DFT results

Task: estimate the HSE06@PBE result for LaAsTe in Pnma.
Answer: computed energy band gap 0.44 eV

Task: estimate the GW (G₀W₀@PBEsol) result for HfGeO4 in Cmmm (+3% (001) biaxial strain).
Answer: computed energy band gap 3.43 eV

Q: What does TPSS give for AgMg2OH3 in P4/mmm?
A: The computed energy band gap is 0.00 eV.

Task: estimate the PBE0 result for Zn2SSe in P-4m2.
Answer: computed energy band gap 3.27 eV

Task: estimate the HSE06@PBE result for MgZnO2 in R3m (+2.4% [11-20] uniaxial strain).
Answer: computed energy band gap 3.27 eV
In experiments on MgZnO2 (alloy, P63mc), the band gap is 4.5 eV (film).

Task: estimate the HSE06@PBE result for Na5LiS6 in Amm2 (-2.25% biaxial strain in the (001) plane).
Answer: computed energy band gap 1.63 eV

Task: estimate the DFT-r2SCAN result for In2GaN3 in P3m1 (-4.5% (0001) biaxial strain).
Answer: computed energy band gap 0.15 eV

Q: What does HSE06@PBE give for 4H-ZnS in P63mc (+1.5% shear strain between [11-20] and [1-100])?
A: The computed energy band gap is 3.42 eV.
In experiments on unstrained ZnS (4H, P63mc), the band gap is 3.85 eV.